DFT results

Cd4 S3 Se1 (P3m1, #156) / RPBE / formation energy -0.63 eV per atom
Ag1 Au1 Ga4 (Pmn21, #31) / DFT-PBEsol / formation energy -0.10 eV per atom
C5 Si4 Sn1 (R3m, #160) / DFT-PBEsol / formation energy 0.04 eV per atom
Ca3BaO (Pm-3m) / SevenNet-0 (machine-learned potential) / formation energy -0.94 eV per atom
eta-Cu2In / DFT-PBE / formation energy 0.09 eV per atom; vs measured: formation enthalpy = -24 kJ/mol (η)
Cs1 Li1 O6 Ta2 (Fm-3m, #225) / DFT-r2SCAN / formation energy -2.66 eV per atom
Hf1 O8 Si3 (C2, #5) / DFT-PBE / formation energy -2.91 eV per atom
Cu1 O5 Zn4 (R3m, #160) / DFT-PBE / formation energy -1.21 eV per atom
Ta2W2Mo3 (C2/m) / PET-OMat-S (machine-learned potential) / formation energy -0.09 eV per atom
Mo2 Nb1 W1 (Fm-3m, #225) / DFT-PBE / formation energy -0.11 eV per atom
Al3 Ga2 N8 Y3 (P3m1, #156) / PET-MAD-S 1.6 (machine-learned potential) / formation energy -1.23 eV per atom
Ca2SiO4 (dicalcium silicate) (P63mc, #186) / MACE-MPA-0 (machine-learned potential) / formation energy -3.00 eV per atom; vs measured: Ca2SiO4 (P21/c): formation enthalpy = -2308 kJ/mol (powder, 298 K, high-temperature oxide melt solution calorimetry)
HfZr3O8 (Pmmm) / DFT-PBEsol (remark: doubtful: it includes the strain energy of another functional's geometry) / formation energy -3.50 eV per atom
HfTiC2 (R-3m) / PET-OMAD-S (machine-learned potential) / formation energy -0.93 eV per atom
β-lead fluoride, Aea2 (Aba2) before optimization / DFT-PBE (remark: doubtful: it includes the strain energy of another functional's geometry) / formation energy -2.41 eV per atom; vs measured: formation enthalpy = -676.13 kJ/mol (beta)
B4 Co1 Fe2 Ni1 (Pm, #6) / PW91 (remark: doubtful: it includes the strain energy of another functional's geometry) / formation energy -0.36 eV per atom
Co1 Cu1 (Cmmm, #65) / rev-vdW-DF2 (remark: doubtful: it includes the strain energy of another functional's geometry) / formation energy 0.20 eV per atom
Pb1 Sc4 Zn1 (P-6m2, #187) / DFT-PBEsol / formation energy -0.30 eV per atom
C2 Si1 Ta1 (P3m1, #156) / rSCAN (remark: doubtful: it includes the strain energy of another functional's geometry) / formation energy -0.10 eV per atom
Ni1 Ti2 (I4/mcm, #140) / PET-OMat-S (machine-learned potential) / formation energy -0.28 eV per atom; vs measured: Ni1 Ti2 (Fd-3m): formation enthalpy = -0.27776 eV/atom (298 K)
Bi1 La1 O1 Te2 (P4/nmm, #129) / r²SCAN+rVV10 / formation energy -1.74 eV per atom
HfNF (F-43m) / DFT-PBEsol / formation energy -2.48 eV per atom
MoSn3S8 (R-3m) / DFT-PBEsol (remark: not the ground state; doubtful: it includes the strain energy of another functional's geometry) / formation energy -0.40 eV per atom
Ba2GeVS6 (P-3m1) / DFT-PBE (remark: doubtful: it includes the strain energy of another functional's geometry) / formation energy -1.11 eV per atom